- Cu<sub>2</sub>NiSn (F-43m, cubic): GGA-PBE bulk modulus 135 GPa
- ordered W<sub>0.25</sub>Mo<sub>0.75</sub>S<sub>2</sub> (Imm2, orthorhombic), +1.2% biaxial strain in the (010) plane: LDA theoretical smallest direct gap 1.331 eV
- Ni<sub>2</sub>PdPt (C2/m, monoclinic): EAM (force field) bulk modulus 197 GPa
- ordered NbAs<sub>0.5</sub>P<sub>0.5</sub> (Imm2, orthorhombic), +3% uniaxial strain along [010], other dimensions held: GGA-PBEsol theoretical band gap 0.0 eV
- PrN (praseodymium mononitride) (Fm-3m, cubic), +1% biaxial strain in the (001) plane: GGA-PBEsol volume 16 Å³/atom; vs observed: unstrained PrN (Fm-3m): volume = 16.73 Å³/atom (diffraction)
- GeSn5 (P3m1), -4.5% uniaxial strain along [0001]: GGA-PBEsol density of states within about 0.2 eV of the Fermi level 0.106 states/eV per atom, energy relative to the unstrained cell 15.49 meV/atom, uniaxial stress, positive in tension -3.117 GPa
- ordered Ga<sub>2</sub>P<sub>0.5</sub>Sb<sub>0.5</sub>Bi (I-42m, tetragonal): PBE+D3(BJ) (remark: without LO-TO splitting) top optical phonon 327 cm-1
- CuIn<sub>2</sub>LiS<sub>4</sub> (I-4, tetragonal): PBE0+D4 theoretical smallest direct gap 2.525 eV